Calculated properties

Q: What does WC give for La₈Sn₅Pb (space group I-4)?
A: The formation energy is -0.76 eV atom⁻¹.

Task: estimate the r2SCAN meta-GGA result for GeSi₇ (space group C2/m).
Answer: formation energy 0.01 eV atom⁻¹

Q: What does MACE-MPA-0 (machine-learned potential) give for AuAgAl (space group R3m)?
A: The formation energy is -0.16 eV atom⁻¹.

Task: estimate the DFT-LDA result for a sheet of TaNbMo2O11 (space group R3m) (1 layer) (remark: doubtful: it includes the strain energy of another functional's geometry).
Answer: formation energy -2.58 eV atom⁻¹

Task: estimate the BLYP result for SnSiO₄ (space group P2₁) (remark: doubtful: it relaxed to a cell whose proportions differ from the given one's by over 8%).
Answer: formation energy -1.94 eV atom⁻¹

Q: What does MACE-MPA-0 (machine-learned potential) give for CeHfN₂ (space group P4/mmm)?
A: The formation energy is -1.56 eV atom⁻¹.

Q: What does WC give for L12 Fe₃Ni (space group Pm-3m) (remark: doubtful: it includes the strain energy of another functional's geometry)?
A: The formation energy is 0.06 eV atom⁻¹.

Q: What does TPSS give for Ge₂STe (space group Cm) (remark: doubtful: it includes the strain energy of another functional's geometry)?
A: The formation energy is -0.15 eV atom⁻¹.

Q: What does DFT-LDA give for a two-dimensional structure of SnSb₂Te₄ (space group R-3m) (1L nanosheet) (remark: doubtful: it includes the strain energy of another functional's geometry)?
A: The formation energy is -0.11 eV atom⁻¹.

Q: What does SevenNet-0 (machine-learned potential) give for Na₃ICl₂ (space group C2/c)?
A: The formation energy is -1.68 eV atom⁻¹.

Q: What does DFT (PBEsol) give for Ga₄Al₂P₅As (space group Cm)?
A: The formation energy is -0.42 eV atom⁻¹.

Task: estimate the vdW-DF-cx result for Al₇P₃As₄ (space group C2) (remark: doubtful: it includes the strain energy of another functional's geometry).
Answer: formation energy -0.54 eV atom⁻¹

Task: estimate the rev-vdW-DF2 result for a two-dimensional structure of MoPI (space group P6₃mc) (1L nanosheet).
Answer: formation energy 0.06 eV atom⁻¹

Task: estimate the SevenNet-0 (machine-learned potential) result for HfZr₃Mn₈ (space group P3m1).
Answer: formation energy -0.22 eV atom⁻¹

Q: What does MS2 give for W₂GeSi₃ (space group Amm2) (remark: doubtful: it includes the strain energy of another functional's geometry)?
A: The formation energy is -0.14 eV atom⁻¹.

Task: estimate the PBE+D3 result for 2H beta-gallium monoselenide (remark: doubtful: it includes the strain energy of another functional's geometry).
Answer: formation energy -0.60 eV atom⁻¹
In the lab, GaSe (phase not stated) shows a formation enthalpy of -0.824 eV/atom (298 K).

Task: estimate the DFT (PBEsol) result for HfZr3O8 (space group I-42m).
Answer: formation energy -3.53 eV atom⁻¹

Task: estimate the DFT (PBE) result for Li₈SrCaB₄O₁₂ (space group P2/m).
Answer: formation energy -2.46 eV atom⁻¹

Task: estimate the DFT (PBE) result for common salt (remark: doubtful: it includes the strain energy of another functional's geometry).
Answer: formation energy -1.84 eV atom⁻¹
In experiments on it, the formation enthalpy is -411.2 kJ/mol, or -2.131 eV/atom (298 K, Kubaschewski thermochemical tables).

Q: What does DFT (PBE) give for B6AsP2Sb3 (space group P31m)?
A: The formation energy is 0.18 eV atom⁻¹.

Task: estimate the rev-vdW-DF2 result for HfZrSeS₅ (space group Pm) (remark: doubtful: it includes the strain energy of another functional's geometry).
Answer: formation energy -1.35 eV atom⁻¹

Task: estimate the MACE-MPA-0+D3(BJ) (machine-learned potential) result for WSSe (space group R3m).
Answer: formation energy -0.76 eV atom⁻¹

Task: estimate the PET-OMAD-S (machine-learned potential) result for In₈As₃PSb₄ (space group P3m1).
Answer: formation energy -0.10 eV atom⁻¹

Task: estimate the DFT (PBEsol) result for L12 TaCo3 (space group Pm-3m).
Answer: formation energy -0.25 eV atom⁻¹

Q: What does DFT (PBE) give for Ba₄Nb₂O₉ (space group P6₃/m) (remark: doubtful: it includes the strain energy of another functional's geometry)?
A: The formation energy is -3.07 eV atom⁻¹.

Task: estimate the DFT (PBE) result for SnGeSi (space group C2/m).
Answer: formation energy 0.09 eV atom⁻¹

Task: estimate the MACE-MPA-0 (machine-learned potential) result for Mg6Al2ScGaO12 (space group Pm).
Answer: formation energy -2.73 eV atom⁻¹

Task: estimate the DFT (PBE) result for Sr₂ZrTiO₆ (space group P4/mmm) (remark: doubtful: it includes the strain energy of another functional's geometry).
Answer: formation energy -3.17 eV atom⁻¹

Q: What does DFT (PBE) give for PbSi₅C₆ (space group P31m)?
A: The formation energy is 0.07 eV atom⁻¹.

Task: estimate the DFT (PBEsol) result for Ga3AlP2As2 (space group Cm).
Answer: formation energy -0.38 eV atom⁻¹

Task: estimate the DFT-LDA result for Al6SiGe (space group P-6m2).
Answer: formation energy 0.10 eV atom⁻¹

Q: What does MACE-MPA-0 (machine-learned potential) give for Zn₂GeSiN₄ (space group Pc)?
A: The formation energy is -0.55 eV atom⁻¹.